crystal; space group; case; functional; remark; result; expt.
Ba1 O6 Pb1 Sn2; Amm2, No. 38; ε_biax = -4.5% in the (100) plane, all other strains zero; PET-OMat-S (machine-learned potential); -; "energy relative to the unstrained structure 65.19 meV per atom; mean in-plane stress σ_∥ (positive = tensile) -18.34 GPa"; -
Cu1 Ni1 Zn2; Pmmm, No. 47; (010) biaxial strain, ε = +2.4%; r2SCAN; -; volume per atom 12 A^3/atom; -
Mo1 Nb3 S7 Se1; P3m1, No. 156; -; GFN1-xTB (tight binding); -; mean density of states in a window of roughly ±0.4 eV centred on E_F 0.742 states/eV per atom; -
WMo3S8; Pmm2; -; r2SCAN+rVV10; -; formation energy -1.0 eV per atom; -
Ag2 Au1 Cu1 In12; Pmm2, No. 25; (100) biaxial strain, ε = +1.6%; PBEsol; -; volume per atom 24 A^3/atom; -
Ga1 In1 P2; P3m1, No. 156; +3.6% [1-100]/[11-20] shear strain; PBEsol; -; calculated direct gap E_g,dir 0.490 eV; unstrained Ga1 In1 P2 (alloy, F-43m): band gap 1.9 eV (295 K)
α-GeTe; R3m; -; rVV10; -; B_0 33 GPa; bulk modulus 38.7 GPa (rhombohedral, ceramic, 300 K, derived from ultrasonic sound velocities)
WMoSe2Te2; P-6m2; +0.75% biaxial strain in the (0001) plane; B3PW91; doubtful: the step to a band edge, which was taken from another method's bands, may not hold here; calculated energy gap 1.1 eV; -